Computed values

[DFT (r2SCAN)] La4InS3 in Pm-3m: average volume per atom = 28.1 Å³ per atom
[DFT (r2SCAN)] Ti2Sc6N7 in Fm-3m, no. 225: average volume per atom = 11.6 Å³ per atom
[DFT (r2SCAN)] Ta8O in I4/mmm: average volume per atom = 16.8 Å³ per atom
[r2SCAN+rVV10] MgSi2As2Br2 in R-3m, no. 166: average volume per atom = 24.4 Å³ per atom
[DFT (r2SCAN)] Mo2NbKSi6N12 in P6_3/mcm, no. 193: average volume per atom = 12.0 Å³ per atom
[DFT (r2SCAN)] Zr2Sc3N5 in I4/mmm, no. 139: average volume per atom = 11.6 Å³ per atom
[HSE06+D3] Zn2AsI in I-42d, no. 122: average volume per atom = 26.3 Å³ per atom
[DFT (r2SCAN)] Cr4CN3 in P-6m2, no. 187: average volume per atom = 8.1 Å³ per atom
[DFT (r2SCAN)] Pt3CaO7 in R-3, no. 148: average volume per atom = 14.2 Å³ per atom
[r2SCAN+rVV10] antiperovskite Sr3GeO in Pnma, no. 62: average volume per atom = 25.4 Å³ per atom; vs measured: volume 25.73 Å³/atom (diffraction)
[r2SCANh] TiCu6Si2S9 in Imm2, no. 44: average volume per atom = 17.8 Å³ per atom
[r2SCANh] LiSr2Al(CN2)4 in I-42m: average volume per atom = 13.3 Å³ per atom
[DFT (PBEsol)] Re2AgB3 in P-3m1: average volume per atom = 10.7 Å³ per atom
[r2SCAN+rVV10] PdO2 in Pnnm, no. 58: average volume per atom = 10.3 Å³ per atom
[DFT (PBEsol)] FeBeGe in I4mm: average volume per atom = 10.4 Å³ per atom
[DFT (r2SCAN)] skutterudite IrAs3: average volume per atom = 19.3 Å³ per atom; vs measured: volume 18.97 Å³/atom (diffraction)
[DFT (r2SCAN)] Zn4HgSr in P-6m2, no. 187: average volume per atom = 19.8 Å³ per atom
[DFT (r2SCAN)] ordered Hf0.25Zr0.75MnFe4 in P-43m, no. 215: average volume per atom = 13.7 Å³ per atom
[optB86b-vdW] BS in C2/m, no. 12: average volume per atom = 14.1 Å³ per atom
[DFT (PBEsol)] HgZn10Tl in I41/amd: average volume per atom = 16.4 Å³ per atom
[vdW-DF3-opt2] LuS2 in P4/nmm, no. 129: average volume per atom = 18.5 Å³ per atom
[hybrid DFT (HSE06)] KAgF3 in Pnma: average volume per atom = 16.8 Å³ per atom; vs measured: volume 16.09 Å³/atom (293 K, diffraction)
[DFT (r2SCAN)] BeCu2SiS4 in P-42m, no. 111: average volume per atom = 16.6 Å³ per atom
[r2SCAN+rVV10] PrAuO2 in R-3m: average volume per atom = 18.8 Å³ per atom
[r2SCAN+rVV10] Hf3Se4 in P6_3/mmc, no. 194: average volume per atom = 21.3 Å³ per atom
[DFT (r2SCAN)] LiScIrP in F-43m: average volume per atom = 14.0 Å³ per atom
[DFT (r2SCAN)] BiInNb6 in Pm-3, no. 200: average volume per atom = 19.0 Å³ per atom
[r2SCAN+rVV10] NdPrTe2 in R-3m, no. 166: average volume per atom = 32.1 Å³ per atom
[r2SCAN+rVV10] SiP in P-3c1, no. 165: average volume per atom = 21.3 Å³ per atom; vs measured: SiP (Cmc21): volume 20.64 Å³/atom (293 K, diffraction)
[DFT (r2SCAN)] NiMgO3 in R-3, no. 148: average volume per atom = 9.3 Å³ per atom
[r2SCAN+U] NiBa2TeO6 in Fm-3m, no. 225: average volume per atom = 13.4 Å³ per atom; vs measured: NiBa2TeO6 (R-3m): volume 13.87 Å³/atom (diffraction)
[vdW-DF-cx] Sb4AsTe4 in P-3m1, no. 164: average volume per atom = 29.8 Å³ per atom